DFT results

dhcp lanthanum (space group P63/mmc), started as P63/mmc by DFT-PBEsol -> bulk elastic modulus 27 GPa [experiment: bulk modulus = 27.9 GPa (4-layer polytype, CRC handbook value)]
ordered W0.5Mo0.5O3 (space group P4mm), -0.75% biaxial strain in the (001) plane by DFT-PBE (remark: doubtful) -> lowest optical phonon frequency at Γ (imaginary shown as negative) -357.6 1/cm
ZrWN2 (space group R-3m) by DFT-PBE -> electronic density of states near the Fermi level (within about 0.2 eV) 0.473 states/eV per atom, average band velocity magnitude at E_F 5.982 10⁵ m/s
tetragonal CsO2 (space group I4/mmm), +2% biaxial strain in the (001) plane by DFT (r2SCAN) -> lattice parameter along the a axis 4.457 Å, unit-cell edge length c 7.220 Å, mass per unit volume 3.819 g/cm³, mean nearest-neighbour (NN) spacing 1.867 Å, ε_zz (z normal to the (001) plane) -0.284 % [experiment: unstrained CsO2 (I4/mmm): density = 3.77 g/cm³ (292 K, pycnometry in toluene); unstrained CsO2 (tetragonal, I4/mmm): a = 6.293 Å]
lead metastannate (space group P4mm) by DFT (r2SCAN) -> volume per atom 14 Å3/atom [experiment: PbSnO3 (Fd-3m): volume = 15.39 Å³/atom (diffraction)]
Li2AgBi (space group Fm-3m), on the lattice of Li2AgSn by DFT-PBEsol -> mean nearest-neighbour (NN) spacing 2.784 Å, average distance from the Bi site to its 8 nearest neighbors 2.784 Å
ZrNbSi4 (space group F222) by DFT-PBEsol -> volume per atom 15 Å3/atom
CoAg (space group P-6m2), -2% uniaxial strain along [11-20] by PW91 -> electronic density of states near the Fermi level (within about 0.2 eV) 0.977 states/eV per atom, average band velocity magnitude at E_F 3.441 10⁵ m/s, spin polarisation of the electronic states near the Fermi level -69.55 %, largest local magnetic moment (spin contribution) 1.830 μ_B
RuCoSi4 (space group R-3m), at 2 GPa by PET-OMat-S (machine-learned potential) -> volume per atom 14 Å3/atom
Ca2Sb (space group I4/mmm), on the lattice of La2Sb by DFT-PBEsol -> bulk elastic modulus 29 GPa
zinc-blende beryllium oxide, -0.8% biaxial strain in the (111) plane by DFT (r2SCAN) -> E_strained − E_unstrained 1.798 meV per atom, mean in-plane stress σ_∥ (positive = tensile) -4.734 GPa
AlB3N4 (space group Imm2), at 1 GPa by PET-MAD-S 1.6+D3(BJ) (machine-learned potential) -> volume per atom 10 Å3/atom
fcc platinum, +1.2% biaxial strain in the (111) plane by LAK -> Fermi-level density of states 1.957 states/eV per atom, average band velocity magnitude at E_F 3.932 10⁵ m/s, E_strained − E_unstrained 1.729 meV per atom, mean in-plane stress σ_∥ (positive = tensile) 1.690 GPa
Zn3SeTe2 (space group I-4m2), +1.2% uniaxial strain along [001] by PBE0@PBE -> calculated direct band gap 2.647 eV
Ta2Si3C5 (space group R3m) by DFT-PBE (remark: doubtful: it includes the strain energy of another functional's geometry) -> formation enthalpy -0.1 eV/atom
InCrO3 (space group Pna21), +2.4% biaxial strain in the (100) plane by HSE03 -> calculated band gap 2.7 eV
HfTa2Nb4N7 (space group Cm), -0.5% biaxial strain in the (001) plane by DFT-PBE -> volume per atom 11 Å3/atom
Ti2AgAl (space group P4/mmm) by DFT-PBEsol -> calculated band gap 0.0 eV
W2S3Se, sheet, +1.5% biaxial strain in its plane by DFT-PBEsol -> calculated direct band gap 1.677 eV
MgHgCd3S5 (space group R3m) by DFT (r2SCAN) (remark: doubtful: it includes the strain energy of another functional's geometry) -> formation enthalpy -0.8 eV/atom
Cs2AuMnCl6 (space group P-3m1), at 4 GPa by RPBE -> magnetic moment 0.4 μB per atom
Zn3In2 (space group R-3m) by PET-OMat-S (machine-learned potential) (remark: without LO-TO splitting) -> maximum zone-center phonon frequency (no LO-TO splitting) 188 1/cm
rock-salt indium nitride (space group Fm-3m), -1.5% biaxial strain in the (001) plane by MACE-MPA-0 (machine-learned potential) -> volume per atom 13 Å3/atom [experiment: unstrained InN (P63mc): volume = 15.39 Å³/atom (diffraction)]
Rb2CdHfSe4 (space group P-6m2) by optB88-vdW -> electronic density of states near the Fermi level (within about 0.2 eV) 0.576 states/eV per atom